With SevenNet-l3i5 (machine-learned potential), we obtain for CdLaPt2Al2 (P-3m1, #164) a VRH shear modulus G of 23.91 GPa, an E_Hill of 66.45 GPa, an elastic stiffness coefficient c11 of 161.4 GPa, an elastic stiffness coefficient c12 of 110.9 GPa, an elastic stiffness coefficient c13 of 73.42 GPa and an elastic stiffness coefficient c33 of 107.1 GPa.
With PBEsol+DMFT, we obtain for Cd2MnS3 (P63mc) (+2% biaxial strain in the (11-20) plane) (remark: not the ground state) a max. long-lived d moment (PM state) of 4.825 Bohr magnetons and an instantaneous d-shell moment (maximum over sites) of 4.843 Bohr magnetons.
Calculations on brownmillerite Sr2In2O5 ([100] axis strained uniaxially by -1.6%) with PBEsol yield an atomic volume of 15 Å³ per atom. Experimentally, unstrained Sr2In2O5 (Ima2) has a volume of 15.46 Å³/atom (diffraction).
Calculations on FeRhCoSi (F-43m, #216) ([001] axis strained uniaxially by -2%) with rev-vdW-DF2 yield an atomic volume of 12 Å³ per atom.
Calculations on Hf2CoPtGe2 (P3m1) with PBEsol yield a lowest optical-branch frequency at the BZ center (negative for an imaginary mode) of 95.89 cm^-1, an e-ph resistivity at room temperature (I ∥ ab) of 52.66 uOhm cm, a c-axis ρe-ph at room temperature of 142.9 uOhm cm, an electron-phonon coupling parameter of 0.323 and an electron mean free path (EMFP) at room temperature of 4.494 nm.
Calculations on TiWCrC3 (P3m1, #156) with N12 yield a near-Fermi-level density of states (DOS, window half-width ≈ 0.2 eV) of 0.624 states/eV per atom, a spin polarization around the Fermi energy of 30.88 % and a maximum local spin moment of 1.422 Bohr magnetons.
Calculations on Ca2Zn3Se3TeS (Cm, #8) with HSE06 yield a computed band-gap energy of 2.1 eV.
With HSE06, we obtain for SrGa4O7 (C2/c, #15) (+1.6% strain along the [001] axis, no transverse cell relaxation) a computed band-gap energy of 4.3 eV.
With PBEsol, we obtain for half-Heusler LuNiBi (remark: without LO-TO splitting) a highest phonon wavenumber at q = 0 (without LO–TO splitting) of 181 cm^-1.
With CHGNet 0.3.0 (machine-learned potential), we obtain for Ba2GaNbO6 (Fm-3m, #225) (+3% equibiaxial strain in (111), other strain components zero) an energy difference ΔE with respect to the unstrained lattice of 23.60 meV atom⁻¹ and a mean in-plane stress (negative in compression) of 8.578 GPa.
Calculations on RuW2AlN4 (P3m1, #156) with r²SCAN yield a volumetric mass density of 10.08 g cm⁻³, a mean NN distance of 1.927 Å, a unit-cell parameter a of 2.984 Å, a unit cell dimension c of 11.79 Å and an average of the 4 shortest interatomic distances from the Ru site of 1.933 Å.
Calculations on MoSnS4 (I-4, #82) with r²SCAN yield an enthalpy of formation of -0.4 eV atom⁻¹.